Calculated properties

Formula, Symmetry, expt., Functional, Mean atomic volume [A^3/atom]
HfGeO4, P4/nbm, HfGeO4 (I41/a): volume = 10.34 Å³/atom (diffraction), r2SCAN, 10.1
monoclinic B4P2AsSb, Cm, -, r2SCAN, 13.6
tetragonal Ba3GeO, I4/mcm, -, r2SCAN, 30.9
WO2Cl2, Cc, -, rVV10, 20.9
monoclinic Ba4Bi2S, C2/m, -, r2SCAN, 41.5
orthorhombic ordered Cs2PbCl2I0.5Br1.5, Amm2, -, HSE06, 43.0
Si5Ge3Sn2, Cm, -, MACE-MPA-0 (machine-learned potential), 23.8
trigonal NaLiCuF6, P312, -, SevenNet-0 (machine-learned potential), 12.3
NbWS3Se, P21/m, -, rVV10, 20.1
GeSbTe3, R-3, -, rVV10, 33.7
rhombohedral Ba2NF, R-3m, -, r2SCAN, 22.9
Sr4SiGeO8, Cmmm, -, N12, 12.2
tetragonal InSn3Se4, P4/mmm, -, PBEsol, 25.9
trigonal SrLaZn2Si2, P-3m1, -, r2SCAN, 23.2
monoclinic Nb2W6Mo3, C2/m, -, r2SCAN, 16.2
tetragonal Ti4Nb3WCu4, I4mm, -, PBEsol, 14.9
orthorhombic Hf3SiN, Cmcm, -, r2SCAN, 15.8
orthorhombic Co6GaAl5, Cmmm, -, r2SCAN, 11.3
tetragonal Sr2Ca2Mg, I4/mmm, -, r2SCAN+SOC, 43.3
monoclinic InSb2S4F, C2/m, -, SevenNet-0+D3(BJ) (machine-learned potential), 22.0
monoclinic Y3NiZn2, P2/m, -, PBEsol, 20.6
trigonal NaCu4S4, P-3m1, -, PBEsol, 16.4
orthorhombic ordered Sn0.6Si0.2Ge0.2, Imm2, -, PBEsol, 28.7
cubic RuCoGaGe, F-43m, -, r2SCAN+rVV10, 12.6